{"compound": "W₂S₅", "space_group": "P3", "method": "r2SCAN+rVV10", "volume [Å³ per atom]": 19.0}
{"compound": "Sr3PtTe4", "space_group": "R-3m", "method": "r²SCAN", "volume [Å³ per atom]": 32.9}
{"compound": "Mo₂Fe₂ZnO₁₀", "space_group": "P3m1", "method": "r2SCAN+U", "volume [Å³ per atom]": 13.3}
{"compound": "VCeO₄", "space_group": "C2/m", "method": "r²SCAN", "volume [Å³ per atom]": 15.2, "experiment": "VCeO4 (I41/amd): volume 14.62 Å³/atom (diffraction)"}
{"compound": "Ga₂S₃", "space_group": "Imm2", "system": "no spin", "method": "r2SCAN+rVV10", "volume [Å³ per atom]": 21.4, "experiment": "Ga2S3 (Cc): volume 21.34 Å³/atom (294 K, diffraction)"}
{"compound": "Ni₃Co₂", "space_group": "I4/mmm", "method": "r²SCAN", "volume [Å³ per atom]": 10.6}
{"compound": "Nb₂O₃", "space_group": "P4", "method": "r²SCAN", "volume [Å³ per atom]": 12.2}
{"compound": "Y₅C", "space_group": "C2/m", "method": "r²SCAN", "volume [Å³ per atom]": 28.8}